Simulation summary

LiCo6Bi4 (space group P-6m2) by PBEsol (remark: doubtful) => formation energy 0.49 eV atom⁻¹
thiogallate-type CdAl2S4, biaxially strained by +1% in the (110) plane by rev-vdW-DF2 => V/N 22.8 A^3/atom [experiment: unstrained CdAl2S4 (I-4): volume 22.82 Å³/atom (diffraction)]
HfZr2O6 (space group #71), P = 16 GPa by PBEsol (remark: doubtful) => directional harmonic mean hole mass ⟨1/m_h*⟩⁻¹ 0.694 m_e
Hf2TiS6 (space group #12), biaxially strained by +1% in the (001) plane by r2SCAN+D3(BJ) => lattice constant a 18.63 Å, b 3.592 Å, unit-cell parameter c 5.777 Å, density 5.130 g/cm^3, mean distance to the closest neighbouring atom 2.482 Å, shortest Hf–X distance (X in the first shell) 2.516 Å
Al3GaBi4 (space group P-43m), +0.5% biaxial strain in the (001) plane by PET-MAD-S 1.6 (machine-learned potential) => strain energy per atom 0.249 meV per atom, average in-plane stress (tensile positive) 0.280 GPa
SrAg4PSb (space group #160), biaxially strained by -3% in the (0001) plane by PBE => N(E) within ~0.2 eV of E_F 0.194 states/eV per atom
HfZr2TiO8 (space group I-42m), -3% uniaxial strain along [100] by PBE => calculated E_g 3.46 eV
H2SO3 (space group #1) by PET-OMAD-S+D3(BJ) (machine-learned potential) => V/N 10.9 A^3/atom
ScTlTe2 (space group #140) by PBEsol => formation energy -0.72 eV atom⁻¹
MoSTe (space group R3m), -0.8% biaxial strain in the (0001) plane by r2SCAN+D3(BJ) (remark: without LO-TO splitting) => ω_max(Γ) 421 cm⁻¹
Pb3ZrPtO7 (space group #107) by PBEsol => formation energy -1.52 eV atom⁻¹
K6NI3 (space group #225) by PBEsol+D3 => formation energy -1.03 eV atom⁻¹
w-BN (space group #186), biaxially strained by -1% in the (10-10) plane by PBEsol => unit-cell parameter c 4.163 Å, density 3.564 g/cm^3, mean distance to the closest neighbouring atom 1.550 Å, shortest N–X distance (X in the first shell) 1.550 Å, first-shell N bond distance (max.) 1.559 Å, perpendicular strain ε_⊥ along the (10-10) normal 0.217 % [experiment: unstrained BN (w-BN, P63mc): a = 2.55, c = 4.213 Å (298 K, X-ray structural analysis); unstrained BN (w-BN, wurtzite-like, P63mc): density 3.49 g/cm³]
tetragonal perovskite PbTiO3 by PBE => calculated smallest direct gap 2.114 eV
MoReS4 (space group #187) by revPBE (remark: doubtful: it includes the strain energy of another functional's geometry) => formation energy -0.46 eV atom⁻¹
orthorhombic ZnSb (space group #61) by r2SCAN => calculated smallest direct gap 0.674 eV
4H-Ag (space group #194), relaxed from P63/mmc by SevenNet-0 (machine-learned potential) => V/N 18.1 A^3/atom [experiment: volume 18.04 Å³/atom (diffraction)]
Ni4B3 (space group C2/c) by PBE (remark: doubtful: it includes the strain energy of another functional's geometry) => formation energy -0.26 eV atom⁻¹ [experiment: Ni4B3 (orthorhombic, Pnma): formation enthalpy -179.1 kJ/mol (298 K)]
MnVAsSb (space group P3m1), at 4 GPa by r2SCAN => N(E) within ~0.2 eV of E_F 0.529 states/eV per atom, mean magnitude of the group velocity on the Fermi surface 2.879 10⁵ m/s, spin polarization ratio near the Fermi energy 20.72 %, maximum atom-resolved spin moment 3.145 μ_B
Pt2AgZn (space group #47) by PET-MAD-S 1.6 (machine-learned potential) => arithmetic mean of the Voigt and Reuss shear moduli 41.15 GPa, Young's modulus E in the Hill approximation 113.5 GPa, ν_H 0.379, longitudinal acoustic velocity (polycrystalline average) 3.726 km s⁻¹, transverse wave speed c_T in a polycrystalline solid 1.644 km s⁻¹, Debye temperature (elastic) 222.2 K
LaYSc8Ga2N12 (space group #12) by PBEsol => calculated E_g 0.00 eV
ordered MoS0.5Se1.5 (space group #156) by PBE (remark: doubtful: it includes the strain energy of another functional's geometry) => formation energy -0.70 eV atom⁻¹
Co3NiSi8 (space group C2/m), -3.6% uniaxial strain along [001], other dimensions held by PBEsol => N(E) within ~0.4 eV of E_F 0.253 states/eV per atom, strain energy per atom 16.59 meV per atom, σ (uniaxial, tension positive) -12.26 GPa
ordered Hf0.75Zr0.25O2 (space group #111), uniaxial [001] strain of -3% by PET-OMat-S+D3(BJ) (machine-learned potential) => strain energy per atom 9.638 meV per atom, σ (uniaxial, tension positive) -9.727 GPa
Mg4SnSiO8 (space group F-43m) by LDA => arithmetic mean of the Voigt and Reuss shear moduli 82.83 GPa, Young's modulus E in the Hill approximation 212.9 GPa, stiffness matrix element C11 255.0 GPa, stiffness matrix element C12 120.2 GPa, stiffness matrix element C44 95.09 GPa
CuInSn (space group #107) by PBE+D3(BJ) => lattice constant a 3.156 Å, unit-cell parameter c 12.27 Å, density 8.073 g/cm^3, mean distance to the closest neighbouring atom 2.845 Å
ordered HfSi0.75Ge0.25 (space group #65), cell parameters taken from Ti4Si3Ge by LDA => mean distance to the closest neighbouring atom 2.592 Å, average distance from the Hf site to its 12 nearest neighbors 2.726 Å
Ni2ZnSi (space group #225), cell parameters taken from Ni2ZnGe by PBEsol => mean distance to the closest neighbouring atom 2.478 Å, average distance from the Si site to its 8 nearest neighbors 2.478 Å
Cd6S3Se2Te (space group P31m), -1.5% uniaxial strain along [1-100] by PBE => V/N 28.7 A^3/atom
NiO8Cl2, two-dimensional structure by HSE06 => calculated E_g 5.51 eV
beta-Si3N4, P = 8 GPa by HSE06@PBE => calculated E_g 5.83 eV [experiment: Si3N4 (amorphous) at ambient pressure: band gap 5.0 eV (298 K)]
ScInGa2O6 (space group P3m1) by WC => electron band mass 0.24 m_e